SrMnSeO6 [P312]
functional: r2SCAN+U
elastic shear modulus: 59 GPa
E-modulus: 152 GPa

rhombohedral K₂Ni₉B₆ [R3̄c]
functional: r2SCAN meta-GGA
net spin moment: 0.00 μ_B/atom

rhombohedral Zr₄C₃H₂ [R3̄m]
functional: r2SCAN meta-GGA
Wulff-shape surface energy Σγ_hkl A_hkl/ΣA_hkl: 1.55 J/m^2
area fraction of the dominant facet family in the Wulff shape: 71 %
ECS flatness: 1.57
Wulff shape elongation: 1
sphericity Ψ of the equilibrium particle shape: 0.82
energy of formation of a 5 nm nanocrystal: -0.795 eV atom⁻¹

Cd5(SH)S4Cl [Pm], (001) surface
functional: r2SCAN+rVV10
remark: from the mean of two unlike faces
semilocal EA: 4.90 eV
semilocal IP: 6.72 eV

bixbyite-type bismuth oxide
functional: HSE06 hybrid DFT
calculated energy band gap: 2.71 eV
experimental value: Bi2O3 (phase not stated): band gap 2.8 eV (n-type electrode)

rhombohedral AlSiS [R3̄m]
functional: HSE06 hybrid DFT
net spin moment: 0.00 μ_B/atom

Mg7Be16N15 [P-31m], neutral N vacancy
functional: r2SCAN meta-GGA
total magnetic moment difference (cell with one vacancy minus perfect cell): 1 Bohr magnetons

cubic PaIrSn [F4̄3m]
functional: HSE06 hybrid DFT
calculated smallest direct gap: 1.08 eV
bandgap calculated with spin–orbit coupling (SOC): 0.66 eV

monoclinic LiLaO₂ [P2₁/c]
functional: DFT (PBEsol)
net spin moment: 0.00 μ_B/atom

tetragonal CaPt₂In₇ [I4/mmm], V_In⁰ center, In-rich
functional: r2SCAN meta-GGA
E_f: 1.21 eV

LaNi2In2 [C2/m], interstitial H
functional: r2SCAN meta-GGA
difference in total cell magnetic moment (with minus without one interstitial H atom): 0.00 Bohr magnetons

NaTl2SbTe3 [P213]
functional: r2SCAN+rVV10
Wulff-shape surface energy Σγ_hkl A_hkl/ΣA_hkl: 0.31 J/m^2
area fraction of the dominant facet family in the Wulff shape: 37 %
ECS flatness: 1
Wulff shape elongation: 1
sphericity Ψ of the equilibrium particle shape: 0.95
energy of formation of a 5 nm nanocrystal: -0.355 eV atom⁻¹

(011)-oriented triclinic PdRuIr₂Te₈ surface [P1̄]
functional: r2SCAN+rVV10
E_surf: 0.90 J/m^2

NaAs4S6Br [C2/m]
functional: HSE06+D3
calculated smallest direct gap: 2.41 eV
bandgap calculated with spin–orbit coupling (SOC): 2.17 eV
calculated density: 3.40 g/cm3
decomposition energy ΔEd (compound minus competing phases): 78 meV atom⁻¹

(101̄2)-oriented hexagonal Sr₂CoTaO₆ surface [P6₃/mmc], no spin
functional: r2SCAN meta-GGA
work function: 4.75 eV

(0001)-oriented trigonal Ni₅Al₄Ge₂ surface [P3̄m1], no spin
functional: r2SCAN meta-GGA
E_surf: 0.81 J/m^2

rhombohedral Ti₃Au₂C₂ [R3̄m]
functional: r2SCAN meta-GGA
calculated density: 9.91 g/cm3
cohesive energy: 5.93 eV atom⁻¹
electronic DOS g(EF): 0.515 per eV per atom

monoclinic silicon diselenide [P2₁/c]
functional: HSE06+D3
calculated energy band gap: 3.15 eV
experimental value: SiSe2 (phase not stated): band gap 2.4 eV

rhombohedral Cs₂Zr₃Nb₆Sn₄C₆ [R3̄]
functional: r2SCAN meta-GGA
net spin moment: 0.00 μ_B/atom

triclinic Lu₄Sc₄GaAl₇O₂₄ [P1̄]
functional: HSE06 hybrid DFT
ω_max(Γ) with LO–TO splitting: 797 1/cm

Ba3SrGe2 [P-62m], (11-22) surface
functional: r2SCAN meta-GGA
E_surf: 0.54 J/m^2

monoclinic Cs₃Ta₆Sn₂Sb₄ [C2/m]
functional: r2SCAN+rVV10
volume per atom: 29.4 Å3/atom

orthorhombic NaPtRhO₄ [Pnma]
functional: DD-RSH-CAM with spin-orbit coupling
calculated energy band gap: 2.54 eV

orthorhombic Fe₃(BO₃)₂ [Pnnm], face: (0 0 1), u: Fe 0
functional: r2SCAN+U with 0 eV on Fe
O₂ evolution overvoltage: 0.50 V
reaction free energy of the OH* → O* step: 1.73 eV
ΔG_OH*: -0.12 eV

monoclinic Ca₂FeGaO₆ [P2₁/c]
functional: HSE06 hybrid DFT
calculated energy band gap: 2.03 eV

trigonal As₇Cl₃ [P3̄]
functional: r2SCAN+rVV10
ΔHf: -0.34 eV atom⁻¹

BiCoTeO6 [P-31c], (0001) surface, no spin
functional: r2SCAN meta-GGA
IP: 4.71 eV

monoclinic NaSr₃SbO₆ [C2]
functional: r2SCAN meta-GGA
calculated density: 4.53 g/cm3
decomposition energy ΔEd (compound minus competing phases): 252 meV atom⁻¹
cohesive energy: 4.70 eV atom⁻¹

monoclinic TaSbO₄ [Cc]
functional: G0W0 with spin-orbit coupling
calculated energy band gap: 4.19 eV
experimental value: TaSbO4 (Pna21): band gap 3.7 eV (powder, diffuse reflectance)

tetragonal LuThMn₁₈Co₂₀ [I4/m]
functional: r2SCAN meta-GGA
net spin moment: 1.98 μ_B/atom

orthorhombic YWO₄ [Cmmm]
functional: r2SCAN+U
volume per atom: 13.1 Å3/atom

Ca5Sc2O8 [C2/m]
functional: PBE0
ΔHf: -3.24 eV atom⁻¹